Simulation summary

With SevenNet-l3i5 (machine-learned potential), we obtain for OsAl2 [I4/mmm] ((110) plane strained biaxially by +0.5%) a cell volume per atom of 14 Å^3/atom.

Calculations on cristobalite-like boron phosphate with PBEsol+D3 yield a cell volume per atom of 10 Å^3/atom. Experiment gives it a volume of 10.38 Å³/atom (diffraction).

Calculations on LiCu2Al [Fm-3m] with DFT-LDA yield a cell volume per atom of 12 Å^3/atom.

Calculations on HfTa2C3 [P-3m1] with PET-OMat-S (machine-learned potential) yield a cell volume per atom of 12 Å^3/atom.

Calculations on pyrite-type palladium diantimonide with PET-OMAD-S (machine-learned potential) yield a cell volume per atom of 23 Å^3/atom. In the lab, it shows a volume of 22.45 Å³/atom (diffraction).

With PET-OMat-S (machine-learned potential), we obtain for YLiGe [P63mc] a cell volume per atom of 20 Å^3/atom.

Calculations on CaZn2Sb2 [P-3m1] ((0001) plane strained biaxially by -0.5%) with DFT (PBEsol) yield a cell volume per atom of 25 Å^3/atom. When unstrained CaZn2Sb2 (P-3m1) is measured, the volume is 25.50 Å³/atom (diffraction).

Calculations on lithium (Li) [Fm-3m] with PET-OMAD-S (machine-learned potential) yield a cell volume per atom of 20 Å^3/atom. Experiment gives it a volume of 21.35 Å³/atom (diffraction).

Calculations on AuTa [P4/mmm] with PET-OMAD-S (machine-learned potential) yield a cell volume per atom of 17 Å^3/atom.

With r2SCAN meta-GGA, we obtain for ZrTiW2N4 [I-4m2] a cell volume per atom of 10 Å^3/atom.

With r2SCAN meta-GGA, we obtain for BaGaGeH [P3m1] a cell volume per atom of 21 Å^3/atom.

With PET-OMat-S (machine-learned potential), we obtain for Sc2InN3 [I4/mmm] ((001) plane strained biaxially by +1.5%) a cell volume per atom of 12 Å^3/atom.

With SCAN, we obtain for zinc-blende GaP [F-43m] (-1.2% biaxial strain in the (001) plane) a cell volume per atom of 20 Å^3/atom. Measurements on unstrained GaP (F-43m) find a volume of 20.24 Å³/atom (diffraction).

Calculations on 2H-zinc sulfide with DFT (PBE) yield a cell volume per atom of 20 Å^3/atom. When ZnS (P63mc) is measured, the volume is 19.81 Å³/atom (diffraction).

Calculations on Sn2SbAs [P4/mmm] with PET-OMAD-S (machine-learned potential) yield a cell volume per atom of 26 Å^3/atom.

Calculations on AlB2-type yttrium diboride with DFT (PBE) yield a cell volume per atom of 12 Å^3/atom. As measured, it has a volume of 11.98 Å³/atom (diffraction).

With r2SCAN+D3(BJ), we obtain for antifluorite sodium selenide ((001) plane strained biaxially by +2%) a cell volume per atom of 26 Å^3/atom. Experimentally, unstrained Na2Se (Fm-3m) has a volume of 26.31 Å³/atom (diffraction).

With PET-OMat-S (machine-learned potential), we obtain for Ti2AgAl [I4/mmm] a cell volume per atom of 17 Å^3/atom.

Calculations on Zr2As2S [P-3m1] with r2SCAN+rVV10 yield a cell volume per atom of 23 Å^3/atom.

With revPBE, we obtain for C15 HfZn2 [Fd-3m] a cell volume per atom of 17 Å^3/atom. Experimentally, HfZn2 (Fd-3m) has a volume of 16.34 Å³/atom (diffraction).

Calculations on CoAgAl3 [P3m1] with r2SCAN meta-GGA yield a cell volume per atom of 15 Å^3/atom.

Calculations on LiNi2Sn [Fm-3m] with PET-OMAD-S (machine-learned potential) yield a cell volume per atom of 13 Å^3/atom. In experiments on it, the volume is 13.25 Å³/atom (diffraction).

Calculations on TaAlRu2 [P4/mmm] with r2SCAN meta-GGA yield a cell volume per atom of 15 Å^3/atom.

Calculations on zincblende boron phosphide [F-43m] ((111) plane strained biaxially by -4.5%) with PBEsol+D3(BJ) yield a cell volume per atom of 10 Å^3/atom. When unstrained BP (F-43m) is measured, the volume is 11.68 Å³/atom (diffraction).